Computed values

crystal  symmetry  system  theory  remark  highest-frequency Γ mode without LO–TO splitting [cm^-1]  lab value
Cu₄Zn₂Sn₂Se₇S  P1, #1  at 4.5 GPa  DFT-PBEsol  without LO-TO splitting  338  -
Zn₆S₅Te  Cm, #8  +2% uniaxial strain along [010]  PET-OMat-S (machine-learned potential)  without LO-TO splitting  318  -
Zr₈LiPdAg₂ intermetallic  I4/mmm, #139  +1.5% shear strain between [100] and [001]  PET-OMat-S (machine-learned potential)  without LO-TO splitting  382  -
barium cadmium fluoride Ba₂CdF₆  Immm, #71  -  SevenNet-0 (machine-learned potential)  without LO-TO splitting  328  -
Ca₅Se₄Te  Immm, #71  -  DFT-PBEsol  without LO-TO splitting  239  -
MgCdSe2  I-42d  -  DFT-r2SCAN  without LO-TO splitting  291  -
CsKIn₂Pb₂ intermetallic  P4mm, #99  +2.25% shear strain between [100] and [001]  DFT-r2SCAN  without LO-TO splitting  127  -
ZrRhNiGa  F-43m  -  DFT-PBEsol  without LO-TO splitting  212  -
lanthanum yttrium scandium sulfide La₃YSc₄S₁₂  Pm, #6  -  MACE-MPA-0 (machine-learned potential)  without LO-TO splitting  346  -
indium aluminum gallium oxide In₄Al₃GaO₁₂  P1̄, #2  -  SevenNet-0 (machine-learned potential)  without LO-TO splitting  652  -
IrAl₇ intermetallic  Cmmm, #65  -  PET-MAD-S 1.6 (machine-learned potential)  without LO-TO splitting  368  -
Cu₃NiAl₈ intermetallic  Pm3̄m, #221  on the lattice of NiPt3Al8  DFT-r2SCAN  without LO-TO splitting  295  -
NbTaMo4  Cmmm  +1.5% shear strain between [100] and [001]  DFT-r2SCAN  without LO-TO splitting  275  -
CuBiO4  I-4  -  DFT-PBEsol  without LO-TO splitting  610  -
In₂AlP₂As  I4̄m2, #119  -1.6% biaxial strain in the (001) plane  PET-OMAD-S+D3(BJ) (machine-learned potential)  without LO-TO splitting  421  -
In2PSb  R3m  -  DFT-r2SCAN  without LO-TO splitting  310  -
Ag3BiSe4  I-42m  -  DFT-r2SCAN  without LO-TO splitting  169  -
In2TeSeH2  P-6m2  -  PET-OMat-S (machine-learned potential)  without LO-TO splitting  708  -
indium gallium sulfide In₅GaS₈  I4̄, #82  -2% uniaxial strain along [110]  DFT-PBEsol  without LO-TO splitting  324  -
TiVCo2As2  P-4m2  -  DFT-PBEsol  without LO-TO splitting  304  -
Ni₃InSn₂ intermetallic  P6/mmm, #191  -  DFT-r2SCAN  without LO-TO splitting  250  -
tetragonal silver thiogallate  -  +3% biaxial strain in the (110) plane  DFT-r2SCAN  without LO-TO splitting  346  unstrained AgGaS2 (I-42d): highest zone-centre phonon = 368 cm⁻¹ (a transverse E mode)
scandium gold silicide ScAu₂Si₂  I4/mmm, #139  -  SevenNet-l3i5 (machine-learned potential)  without LO-TO splitting  512  -
ZrAuAl  F-43m  -  DFT (LDA)  without LO-TO splitting  263  -
As₂GaN₃  P3m1, #156  -  DFT-PBEsol  without LO-TO splitting  788  -
CaScAg₂Pb₂ intermetallic  P3̄m1, #164  -  PET-OMat-S (machine-learned potential)  without LO-TO splitting  188  -
Cd₄S₂SeTe  Cm, #8  -  DFT-PBEsol  without LO-TO splitting  266  -
FeIr₂Al₃ intermetallic  P4/mmm, #123  -  DFT-PBEsol  without LO-TO splitting  424  -
zirconium zinc germanide Zr₂Zn₃Ge  Pmm2, #25  -  SevenNet-0 (machine-learned potential)  without LO-TO splitting  240  -
indium gallium phosphide In₃GaP₄  P3m1, #156  -  DFT-PBEsol  without LO-TO splitting  356  -
barium rhodium antimonide BaRh₂Sb₂  I4/mmm, #139  -  SevenNet-l3i5 (machine-learned potential)  doubtful: it relaxed to a cell whose proportions differ from the given one's by over 8%; without LO-TO splitting  193  -
hcp lead  P6₃/mmc, #194  started as hcp  DFT-PBEsol  without LO-TO splitting  73  -